* Ga2Al3P3As2 (#44), (100) facet, 5.9 Å thick film: PW91 calculated smallest direct gap 0.694 eV
* Lu2Si3N4O3 (#113), (100) facet, 3.8 Å thick film: PBEsol calculated smallest direct gap 2.499 eV
* Hg2SeTe (#26), (110) facet, 7.8 Å thick film: HSEsol calculated smallest direct gap 1.220 eV
* matlockite-type SrFBr (P4/nmm), (100) surface, 8.4 Å film: HSE06@PBE calculated smallest direct gap 5.449 eV
* Hf3SiO8 (#65), (100) facet, 9.9 Å thick film: PBEsol calculated smallest direct gap 1.841 eV
* InGaO3 (#148), (0001) facet, 18.8 Å thick film: PBE calculated smallest direct gap 1.786 eV; vs experiment: bulk InGaO3 (β-Ga2O3 type, C2/m): band gap = 3.3 eV (approximate)
* boron nitride (#187), free-standing 2D crystal, 3-layer-thick film: HSE06@PBE calculated smallest direct gap 5.927 eV; vs experiment: BN (hexagonal (layered), P63/mmc): smallest direct gap = 6.42 eV (film, 300 K, photocurrent excitation spectroscopy)
* tetragonal zircon bismuth vanadate (#141): BLYP calculated smallest direct gap 2.735 eV